crystal	space group	case	theory	remark	result	expt.
alpha-Pt₂Si	-	-	DFT (PBE)	-	mean atomic volume 15.9 Å³/atom	volume 15.49 Å³/atom (diffraction)
HgTe	F-43m	at 6 GPa	Stillinger-Weber (force field)	-	mean atomic volume 29.9 Å³/atom	HgTe (F-43m) at ambient pressure: volume 33.50 Å³/atom (diffraction)
Ni3InN	Pm-3m	-	PBE+rVV10L	-	mean atomic volume 11.5 Å³/atom	-
Nb₂TaTi	P4mm, #99	-	DFT (PBEsol)	-	bulk modulus B 167 GPa	-
wurtzite ZnS	P63mc	-0.8% biaxial strain in the (0001) plane	DFT (PBEsol)	-	E_strain 1.505 meV atom⁻¹; avg. in-plane stress (+ = tension) -1.295 GPa	-
Cs2TeI6	Fm-3m	at 1 GPa	DFT (r2SCAN)	-	lattice parameter a 11.61 angstrom; calculated density 4.901 g/cm^3; average nearest-neighbor distance ⟨d_NN⟩ 3.197 angstrom; shortest center-to-vertex distance in the Te coordination polyhedron 2.938 angstrom; longest Te–X distance (X = first-shell neighbor) 2.938 angstrom; volumetric change -7.041 %	Cs2TeI6 (Fm-3m) at ambient pressure: a = 11.7 Å; Cs2TeI6 (K2PtCl6 type, Fm-3m) at ambient pressure: density 4.83 g/cm³ (calculated from X-ray cell, X-ray powder diffraction)
Ti	Fm3̄m, #225	at a pressure of 8 GPa	DFT (PBEsol)	-	lattice parameter a 3.972 angstrom; calculated density 5.072 g/cm^3; average nearest-neighbor distance ⟨d_NN⟩ 2.809 angstrom; shortest center-to-vertex distance in the Ti coordination polyhedron 2.809 angstrom; longest Ti–X distance (X = first-shell neighbor) 2.809 angstrom; volumetric change -6.086 %	Ti (fcc, Fm-3m): a = 4.116 Å (film, nanostructure, nanocrystalline, ECR plasma sputtered on NaCl, X-ray and electron diffraction); Ti (hexagonal, P63/mmc) at ambient pressure: density 4.54 g/cm³
ordered Ta₀.₅Nb₀.₅P	P4/mmm, #123	-	DFT (PBEsol)	doubtful	Fermi-surface average of v_F 6.472 10⁵ m/s	-
rock-salt BaS	-	at a pressure of 6 GPa	GW (G₀W₀@PBE)	-	calculated VBM–CBM gap 3.14 eV	BaS (Fm-3m) at ambient pressure: band gap 4.0 eV
ordered Ta₀.₅Nb₀.₅W	P4/mmm, #123	-	DFT (r2SCAN)	without LO-TO splitting	highest-frequency Γ mode without LO–TO splitting 240 1/cm	-
cubic ReO3	Pm-3m	-3% biaxial strain in the (111) plane	SevenNet-0 (machine-learned potential)	-	mean atomic volume 13.3 Å³/atom	unstrained ReO3 (Pm-3m): volume 13.02 Å³/atom (diffraction)
α-GeTe	-	(0001) plane strained biaxially by -3%	DFT (PBEsol)	-	stiffness matrix element C44 48.96 GPa; E_strain 15.96 meV atom⁻¹; avg. in-plane stress (+ = tension) -3.224 GPa; ν_H 0.202; polycrystalline P-wave velocity 3.708 km/s; shear sound speed (polycrystalline) 2.267 km/s	unstrained GeTe (R3m): longitudinal speed of sound 3.3 km/s (polycrystal, resonant ultrasound spectroscopy), transverse speed of sound 1.8 km/s (polycrystal, resonant ultrasound spectroscopy); unstrained GeTe (rhombohedral, R3m): Poisson's ratio 0.25 (ceramic, 300 K, derived from ultrasonic sound velocities)
marcasite-type FeSe₂	-	+2.4% (100) biaxial strain, out-of-plane dimension fixed	DFT (PBEsol)	-	average nearest-neighbor distance ⟨d_NN⟩ 2.377 angstrom; shortest center-to-vertex distance in the Fe coordination polyhedron 2.377 angstrom; longest Fe–X distance (X = first-shell neighbor) 2.378 angstrom	-
B1 CsF	-	at a pressure of 2 GPa	GLLB-SC	-	electron effective mass m* 0.60 m₀	-
InSc₂Na₃S₆	C2/m, #12	-	DFT (LDA)	doubtful: it includes the strain energy of another functional's geometry	enthalpy of mixing ΔH_mix from the R3̄m end members NaInS₂ and NaScS₂ 22.31 meV atom⁻¹	-
ordered In₀.₅Al₀.₅N	R3m, #160	(0001) plane strained biaxially by -0.8%	DFT (r2SCAN)	-	hole effective mass (harmonic mean over directions) 0.425 m₀; E_strain 1.976 meV atom⁻¹; avg. in-plane stress (+ = tension) -2.887 GPa	-